Q: What does a fit to the RPA's screening (on r²SCAN's bands) give for CH2BN (Pmm2)?
A: The screening parameter is 1.38 Å⁻¹.

Q: What does r²SCAN give for a (010)-oriented surface of Ge1 Rh8 Si2 Zn1 (Pm, monoclinic)?
A: The surface formation energy is 2.04 J/m^2.

Task: estimate the r²SCAN+rVV10 result for Ba3Sc2Si3Te12 (Ia-3d).
Answer: theoretical density 5.10 g/cm3, E_compound − E_competing phases 100 meV atom⁻¹ and energy of cohesion 3.95 eV per atom

Task: estimate the Boltzmann equation in r²SCAN result for Be2GeSiN4 (P-4m2) (temperature: 300).
Answer: orientationally averaged κ_lat at room temperature from r2SCAN 138.1 W m-1 K-1, lattice thermal conductivity along the least conductive direction at room temperature (BTE, r2SCAN) 52.67 W m-1 K-1, ratio of maximum to minimum directional lattice thermal conductivity at room temperature from the Boltzmann transport equation with the r2SCAN functional 3.43, mean ratio of phonon line width to phonon frequency at room temperature (DFT-BTE, r2SCAN) 0.20 % and wave-like tunneling fraction of the lattice thermal conductivity at room temperature from the Boltzmann transport equation with r2SCAN 0.00 %

Q: What does G0W0 from r²SCAN give for Ge1 S2 (P4_2/nmc, tetragonal) (start: r²SCAN)?
A: The smallest vertical quasi-particle gap at the G₀W₀ level with an r²SCAN reference is 2.92 eV and the energy of the minimum direct gap above E_g in r²SCAN-based G₀W₀ is 0.18 eV.

Task: estimate the perturbation theory (r²SCAN) result for Be1 Ge1 N2 (Pna2_1, orthorhombic).
Answer: ε_∞ used in AMSET 4.9

Task: estimate the r²SCAN result for NaSr2Y2AsS4 (C2/m).
Answer: formation energy from the elements -2.14 eV per atom

Task: estimate the an optimally tuned hybrid (PBE-based) result for Bi3 Cl16 Li3 Pb1 Zn1 (P2, monoclinic).
Answer: tuned fraction of short-range exact exchange 41.2 % and quadratic spread of the Wannier function used to tune the functional 1.38 Å²

Q: What does r²SCAN give for InGaTeO6 (P312) (temperature: 300)?
A: The largest eigenvalue of κ_lat (r2SCAN, phonon BTE, T = 300 K) is 15.60 W m-1 K-1, the directionally averaged lattice thermal conductivity κ_l at room temperature for a monoisotopic composition (Peierls–Boltzmann equation, r2SCAN) is 15.15 W m-1 K-1, the four-phonon contribution to the total scattering rate of heat-carrying phonons at room temperature (BTE, r2SCAN) is 3.1 %, the mean free path above which phonons carry half of the heat at room temperature (Boltzmann transport, r²SCAN) is 72.6 nm, the lattice thermal conductivity along the a axis at room temperature from the Boltzmann transport equation with r2SCAN is 15.60 W m-1 K-1 and the κ_ph(300 K) parallel to b from the Peierls–Boltzmann equation at the r²SCAN level is 15.60 W m-1 K-1.

Q: What does r²SCAN give for As4 Mn4 Ni3 (P-43m, cubic)?
A: The net magnetic moment μ is 1.47 μB per atom.

Q: What does r²SCAN give for Li4Cu3Ge2C6 (P3)?
A: The volume per atom is 12.9 A^3/atom.

Task: estimate the the Boltzmann equation for a metal (on r²SCAN's electron-phonon coupling, with PBEsol's spin-orbit correction) result for Sc5SiTe5 (C2/m).
Answer: r2SCAN electron mean free path at room temperature, including any spin-orbit correction 10.0 nm, phonon-limited electrical resistivity at room temperature (r2SCAN, including any spin-orbit correction) 38.49 uOhm cm, 300 K resistivity of 8-nm-wide square nanowires from r2SCAN, corrected for spin-orbit interaction where applicable 55.7 uOhm cm, Drude relaxation time at room temperature (r2SCAN, with any spin-orbit correction) 20.3 fs, r2SCAN electrical resistivity anisotropy ratio (max/min, including any SOC correction) 1.24 and phonon-limited resistivity at room temperature along the most conductive direction (r2SCAN, with any spin-orbit correction) 34.52 uOhm cm

Task: estimate the r²SCAN result for the (001) surface of CaSiN2 (Pbca).
Answer: VBM depth below vacuum 4.43 eV

Task: estimate the GGA-PBEsol result for ordered Ge0.75Si0.25O2 (Cmmm, orthorhombic).
Answer: net magnetic moment μ 0.00 μB per atom

Task: estimate the r²SCAN+U result for Fe1 O4 S1 (Pnma, orthorhombic).
Answer: net magnetic moment μ 0.00 μB per atom

Task: estimate the HSE result for TiSi2N4 (P-3m1).
Answer: calculated band gap E_g 1.65 eV

Task: estimate the r²SCAN result for a (100)-oriented surface of K1 Na3 O28 Si8 Ta4 (P1, triclinic).
Answer: surface formation energy 0.65 J/m^2

Task: estimate the r²SCAN result for a (11-2)-oriented surface of Cs4 O9 Te3 (C2, monoclinic).
Answer: surface formation energy 0.15 J/m^2

Task: estimate the phonons alone in PBEsol, with the spins held in order, at 300 K result for Ag2 Fe1 Mn2 (P4/nmm, tetragonal) (remark: relaxed again to a c axis 10% shorter than its try's).
Answer: ρ_ph(300 K) 81.88 uOhm cm and electronic mean free path ℓ (300 K, phonon scattering only) 3.3 nm

Q: What does r²SCAN give for MgAgAs (F-43m)?
A: The formation energy from the elements is -0.39 eV per atom.

Task: estimate the r²SCAN+rVV10 result for the (010) surface of Se8S (C2).
Answer: surface formation energy 0.20 J/m^2

Task: estimate the r²SCAN result for a (10-14)-oriented surface of Cs1 O8 Ta3 (R-3m, rhombohedral).
Answer: surface formation energy 0.70 J/m^2

Task: estimate the Boltzmann transport with scattering in proportion to the density of states (r²SCAN's bands fitted to HSE06's, with spin-orbit coupling) result for Ge1 Pb2 Se2 Te1 (P3m1, trigonal) (temperature: 600, bands: hse06).
Answer: thermopower of the undoped material at 600 K with DOS-proportional scattering -298 uV/K

Q: What does r²SCAN give for a (112)-oriented surface of Be1 Ni4 Si1 (P4/mmm, tetragonal) (no spin)?
A: The surface formation energy is 2.36 J/m^2.

Task: estimate the Boltzmann equation in r²SCAN result for Ga1 Na1 P2 Si7 (P2_1/m, monoclinic) (temperature: 300).
Answer: average lattice thermal conductivity at room temperature from the Boltzmann transport equation with r2SCAN 8.21 W m-1 K-1, lowest directional κ_L at room temperature (r2SCAN) 2.24 W m-1 K-1, κ_L,max/κ_L,min (r2SCAN, 300 K) 5.8, mean fractional phonon linewidth ⟨Γ/ω⟩ at room temperature from r²SCAN 0.8 % and wave-like tunneling fraction of the lattice thermal conductivity at room temperature from the Boltzmann transport equation with r2SCAN 3.38 %

When Bi1 O2 (C2/c) is measured, the optical gap is 2.0 eV (at an unstated temperature).
Task: estimate the HSE result for Bi1 O2 (F-43m, cubic).
Answer: calculated band gap E_g 0.49 eV

Task: estimate the r²SCAN+U result for Hf1 O8 V3 (Pc, monoclinic).
Answer: formation energy from the elements -2.77 eV per atom

Task: estimate the r²SCANh, of the electrons alone, at long wavelengths result for CuAu-ordered Ga0.5Al0.5As.
Answer: Δn 0.000 and n 3.033

Q: What does r²SCAN give for Ag1 O2 Sc1 (R-3m, rhombohedral)?
A: The theoretical density is 6.12 g/cm3, the E_compound − E_competing phases is 116 meV atom⁻¹ and the energy of cohesion is 5.53 eV per atom.

Q: What does r²SCAN+D4 give for Hf1 S2 (P6_3/mmc, hexagonal)?
A: The formation energy from the elements is -1.57 eV per atom.

Q: What does r²SCANh give for Bi1 O10 Ta3 (Pmm2, orthorhombic)?
A: The net magnetic moment μ is 0.00 μB per atom.

Q: What does r²SCAN give for Mg1 O5 Ti2 (C2/c, monoclinic)?
A: The clamped-ion dielectric permittivity ε(∞) is 5.12, the min ω_opt(Γ) is 144 cm-1, the highest zone-centre vibrational frequency including the LO shift is 894 cm-1, the wavenumber of the lowest infrared-active vibration is 171 cm-1 and the Δn(0) is 2.82.